Computed values

Formula  Space group  System  Method  Result  experiment
lithium tantalum niobium oxide (Li2TaNbO6)  R-3  (0001) in-plane biaxial strain of -1%  HSE06@PBE  computed energy band gap 4.84 eV  -
hcp Ni  P63/mmc  spins ferromagnetic  DFT (r2SCAN)  D(E) averaged from about 0.4 eV below to about 0.4 eV above EF 1.458 states/eV per atom; near-EF spin polarization -79.29 %; maximum site-projected spin moment 0.706 μ_B  Ni (Fm-3m): ordered moment = 0.6 μB (for Ni, reduced to saturation at 0 K)